Computed values

| Compound | Space group | Case | Theory | Result | measured |
|---|---|---|---|---|---|
| MoTi4V2N7 | #160 | - | DFT (PBE) | formation enthalpy -1.27 eV per atom | - |
| InBSeF4 | #216 | - | PET-MAD-S 1.6 (machine-learned potential) | atomic volume 13.4 Å^3/atom | - |
| GaAlO3 | R3c | - | DFT (PBE) | reciprocal of the direction-averaged inverse hole effective mass 1.553 m0 | - |
| TiTaCu2 | #225 | - | r2SCAN meta-GGA | formation enthalpy 0.09 eV per atom | - |
| ordered In0.5Ga0.5Te | #23 | (010) plane strained biaxially by +1% | MACE-MPA-0 (machine-learned potential) | atomic volume 31.6 Å^3/atom | - |
| palmierite-type Ba3Nb2O8 | - | uniaxial strain ε = +1.5% along [1-100] | MACE-MPA-0 (machine-learned potential) | atomic volume 18.5 Å^3/atom | unstrained Ba3Nb2O8 (R-3m): volume = 17.29 Å³/atom (diffraction) |
| Pb2TiSnO6 | #123 | - | r²SCAN+rVV10 | reciprocal of the direction-averaged inverse hole effective mass 0.510 m0 | - |
| ordered W0.5Mo0.5N | #156 | (0001) plane strained biaxially by +0.5% | DFT-LDA | DOS within ~0.2 eV of EF 0.338 states/eV per atom; E(ε) − E(0) 1.095 meV per atom; avg. in-plane stress (+ = tension) 3.944 GPa | - |